DFT results

When beta-PbO (Pbcm, #57) is calculated with HSE06+D3, the volume is 18.5 Å³ per atom. Measurements on PbO (Pbcm) find a volume of 19.30 Å³/atom (diffraction).